Compound; Symmetry; Case; Method; Result; measured
AgF₂; Cmce, no. 64; -; r2SCAN+rVV10; "largest atomic moment 0.49 μB; magnetisation 0.00 T; lead of parallel spins over the best other order -61.2 meV per magnetic atom"; AgF2 (Pbca): ordered moment = 0.7 μB (for Ag)
YHF₂; P6₃/mmc, no. 194; -; rev-vdW-DF2; density 4.14 g/cm³; -
MnSbF₅; P1̄, no. 2; -; r2SCAN+rVV10; "density 4.77 g/cm³; energy above competing phases 38 meV/atom; cohesive energy 4.17 eV/atom"; -
U2NiP2; P63/mmc; -; r2SCAN; net magnetic moment 0.00 μB/atom; -
RbRh(SO₄)₂; C2/m, no. 12; -; HSE06; calculated band gap 3.46 eV; -
Li₂NiN; P6/mmm, no. 191; double counting: fixed, kelvin: 600; PBEsol+DMFT at 600 K with a fixed double counting, paramagnetic; "paramagnet's gap by DMFT 0.0 eV; mass enhancement by DMFT 1.9; electronic heat capacity coefficient γ by DMFT, per formula unit 6.4 mJ/(mol K²); paramagnet's largest lasting local moment along one axis by DMFT 0.3 μB; largest instantaneous local moment along one axis by DMFT 1.10 μB"; -
KNaSnTe5; I4/mcm; -; r2SCAN; net magnetic moment 0.00 μB/atom; -
K4MnAsCl3; P4/nmm; -; PBE; "largest atomic moment 3.75 μB; magnetisation 0.00 T; lead of parallel spins over the best other order -437 meV per magnetic atom"; -
CoMnF₄; P2, no. 3; -; r2SCAN+U; "density 4.35 g/cm³; energy above competing phases 43 meV/atom"; -
NaSr₄N₂I₃; P6̄m2, no. 187; -; r2SCAN; energy above competing phases 30 meV/atom; -
RbNi₃BiS₂; R3̄m, no. 166; -; r2SCAN+rVV10; volume 22.3 Å³/atom; -
La₂MnVO₆; P2₁/c, no. 14; -; PBE; "density 6.38 g/cm³; energy above competing phases 95 meV/atom; cohesive energy 6.39 eV/atom"; -
ScCo3C; Pm-3m; no spin; r2SCAN; formation energy -0.14 eV/atom; -
CrGe₃O₈; Cmmm, no. 65; -; r2SCAN; "density 5.89 g/cm³; energy above competing phases 25 meV/atom; cohesive energy 5.04 eV/atom"; -
ScCrSi₂S₆; P2/c, no. 13; -; PBE; net magnetic moment 0.00 μB/atom; -
EuAlHO₂; P4/mmm, no. 123; -; r2SCAN; formation energy -2.42 eV/atom; -
NaAuS; Cmcm; -; r2SCAN+rVV10; formation energy -0.71 eV/atom; -
Mn6Pt9Zn2Ga2; P4mm; -; r2SCAN; net magnetic moment 0.00 μB/atom; -
LuTiO3; Pnma; -; r2SCAN+rVV10; formation energy -3.56 eV/atom; -
CaNi₅; P6/mmm, no. 191; -; r2SCAN; formation energy -0.08 eV/atom; -
CsAuCl₂; R3̄m, no. 166; -; r2SCAN+rVV10; calculated band gap 3.50 eV; -
RbCdP₇; P321, no. 150; -; HSE06; calculated band gap 2.82 eV; -
Na3CoH6; Fm-3m; start: HSE06; derived from G0W0 from HSE06; narrowing of HSE06's gap by G0W0 -0.30 eV; -
K₂NaAlBi₂; Ibam, no. 72; -; r2SCAN+rVV10; formation energy -0.49 eV/atom; -
Ni₂CuB; Cmcm, no. 63; -; r2SCAN; formation energy -0.13 eV/atom; -
Sc₂Ni; I4/mcm, no. 140; -; PBE; "density 4.28 g/cm³; energy above competing phases 61 meV/atom; cohesive energy 4.64 eV/atom; states at Fermi level 1.92 per eV per atom"; -
KAg₃TiS₄; P4̄3m, no. 215; -; r2SCAN+rVV10; net magnetic moment 0.00 μB/atom; -
VNi₈Ga; P4/m, no. 83; -; r2SCAN+rVV10; "energy above competing phases 73 meV/atom; states at Fermi level 0.96 per eV per atom"; -
MgMoO₃(SeO₃); P6₃, no. 173; -; r2SCAN+U; formation energy -1.84 eV/atom; -
GaSn₂Cl₅; I4/mcm, no. 140; -; r2SCAN+rVV10; calculated band gap 3.12 eV; -
Gd3Co11B4; P6/mmm; -; r2SCAN; "density 9.01 g/cm³; energy above competing phases 35 meV/atom; cohesive energy 5.20 eV/atom; states at Fermi level 0.60 per eV per atom"; -
TbCl₂F; C2/c, no. 15; -; r2SCAN; formation energy -3.26 eV/atom; -